r2SCAN run on CdHg3ZnSe5 (#44), under an applied pressure of 8 GPa (remark: without LO-TO splitting) finished: maximum zone-center phonon frequency (no LO-TO splitting) = 246 1/cm
r²SCAN+D3(BJ) run on RhCuTe4 (#10), under uniaxial strain of +0.8% in the [100] direction finished: DOS within ~0.2 eV of E_F = 0.335 states/eV per atom
PET-OMAD-S (machine-learned potential) run on Ir2AuZn3 (Cmmm) finished: bulk modulus = 193 GPa
HSE06 run on YNbO4 (#13), under uniaxial strain of +1.2% in the [100] direction finished: lattice parameter along the a axis = 5.157 Å, length of lattice vector b = 5.414 Å, lattice constant c = 5.279 Å, volumetric mass density = 5.573 g/cc, ⟨d_NN⟩ = 1.963 Å, shortest O–neighbor distance in the first coordination shell = 1.848 Å; vs lab value: unstrained YNbO4 (β-fergusonite, C2/c): density = 5.57 g/cm³ (calculated from cell)
r2SCAN run on AgHg2InS4 (#121) (remark: doubtful: the gap is so narrow that the bands may be inverted) finished: electron band mass = 0.05 m0
HSE06 run on AgLaY (#63), with the lattice vectors of MgLaY finished: calculated bandgap = 0.00 eV
PBEsol run on Ba2Cu2HfSeS4 (#12) finished: G_Hill = 30.36 GPa, aggregate Young's modulus Y (VRH) = 77.52 GPa, highest Gamma-point phonon wavenumber of the calculated cell = 321.6 1/cm, enthalpy of mixing ΔH_mix from the C2/m end members Ba2Cu2HfS5 and Ba2Cu2HfSe5 = 12.08 meV atom⁻¹, ν_H = 0.277, longitudinal wave velocity of the polycrystalline aggregate = 4.070 km/s
r2SCAN run on Ba2N2F (#15), ε_biax = +2% in the (001) plane finished: largest N–ligand distance in the first coordination shell = 1.285 Å, strain component in the direction normal to (001) = -1.234 %
optPBE-vdW run on Cs2RbKCl2F2 (#10) (remark: doubtful) finished: harmonic mean of the directional hole effective masses = 4.633 m0
DD-r²SCANH run on SrMgO2 (#141) finished: calculated minimum vertical band gap = 6.223 eV
MACE-MPA-0+D3(BJ) (machine-learned potential) run on MgZnHfTiN4 (#10), ε_biax = +1.2% in the (001) plane finished: E_strained − E_unstrained = 4.175 meV atom⁻¹, average of the two in-plane principal stresses (tension taken as positive) = 5.266 GPa
PET-OMat-S+D3(BJ) (machine-learned potential) run on Kr (#194), under an applied pressure of 2 GPa finished: cell volume per atom = 38.8 Å³ per atom
PET-OMat-S (machine-learned potential) run on SrRuNiSi2 (I-4m2) finished: cell volume per atom = 17.5 Å³ per atom
PBEsol run on LiGaSeS (#24), ε_biax = +0.75% in the (001) plane finished: E_strained − E_unstrained = 0.291 meV atom⁻¹, average of the two in-plane principal stresses (tension taken as positive) = 0.290 GPa
r2SCAN run on Mg3BN3 (#123) finished: lowest Γ-point phonon frequency excluding acoustic modes (imaginary reported as negative) = 152.2 1/cm, orientation-averaged phonon thermal conductivity at 300 K = 17.07 W m⁻¹ K⁻¹, κ_lat ⊥ c at 300 K = 18.77 W m⁻¹ K⁻¹, phonon thermal conductivity along the c-axis at 300 K = 13.66 W m⁻¹ K⁻¹, average lattice thermal conductivity of the isotopically pure crystal at 300 K = 17.60 W m⁻¹ K⁻¹
r2SCAN run on Rb2KTcO4 (#82), under an applied pressure of 7.5 GPa finished: cell volume per atom = 17.0 Å³ per atom
r2SCAN run on RbKS (#216) finished: G_Hill = 8.21 GPa, aggregate Young's modulus Y (VRH) = 21.54 GPa, elastic stiffness c11 = 32.61 GPa, elastic stiffness c12 = 12.28 GPa, elastic stiffness c44 = 7.12 GPa
AM05 run on CaNi4AsP2 (#123) finished: cell volume per atom = 13.5 Å³ per atom
PET-MAD-S 1.6 (machine-learned potential) run on NaRhTe2 (#166) finished: elastic stiffness c44 = 15.05 GPa, ν_H = 0.301, longitudinal wave velocity of the polycrystalline aggregate = 3.334 km/s, S-wave velocity of the polycrystalline material = 1.780 km/s, Debye temperature from elastic wave velocities = 202.2 K
PBEsol run on CoWN2 (#186) (remark: not the ground state) finished: S-wave velocity of the polycrystalline material = 3.354 km/s, Debye temperature from elastic wave velocities = 516.8 K
PET-OMAD-S (machine-learned potential) run on TaMoSi2P2 (#99) finished: G_Hill = 104.5 GPa, aggregate Young's modulus Y (VRH) = 263.8 GPa, elastic stiffness c11 = 282.1 GPa, elastic stiffness c12 = 138.8 GPa, elastic stiffness c13 = 113.3 GPa, elastic stiffness c33 = 381.7 GPa
RS-DDH run on CaY2O4 (#63) finished: calculated bandgap = 5.63 eV
MACE-MPA-0 (machine-learned potential) run on VW3 (P4/mmm) finished: G_Hill = 120.9 GPa, aggregate Young's modulus Y (VRH) = 324.3 GPa, energy difference ΔE with respect to the Fm-3m phase = 14.20 meV atom⁻¹, ν_H = 0.341, longitudinal wave velocity of the polycrystalline aggregate = 5.576 km/s, S-wave velocity of the polycrystalline material = 2.739 km/s
r²SCAN+SOC run on BaAg2GaSn (#44) finished: cell volume per atom = 25.1 Å³ per atom
PET-OMAD-S (machine-learned potential) run on BaPbIn2N2 (#74) (remark: without LO-TO splitting) finished: maximum zone-center phonon frequency (no LO-TO splitting) = 545 1/cm
r2SCAN run on Mo3Rh5 (#38) finished: λ = 0.539, mean free path l_e of conduction electrons at 300 K = 4.339 nm
SevenNet-l3i5 (machine-learned potential) run on MgCaZn3O5 (#44) finished: cell volume per atom = 13.3 Å³ per atom
r2SCAN run on galena (PbS) (Fm-3m), -2% biaxial strain in the (111) plane finished: cell volume per atom = 26.1 Å³ per atom; vs lab value: unstrained PbS (Fm-3m): volume = 25.91 Å³/atom (150 K, diffraction)
r2SCAN run on ScCdGaAl (#47) finished: E_f = -0.40 eV atom⁻¹
MS-PBEl run on CaPd3Au2 (#65) finished: DOS within ~0.4 eV of E_F = 0.591 states/eV per atom
HSE06 run on LaYCu2O2Te2 (#99) finished: lattice parameter along the a axis = 4.079 Å, lattice constant c = 9.443 Å, volumetric mass density = 6.788 g/cc, ⟨d_NN⟩ = 2.481 Å
PBEsol run on Pd2FeAu (P4/mmm) finished: S-wave velocity of the polycrystalline material = 2.140 km/s, Debye temperature from elastic wave velocities = 294.0 K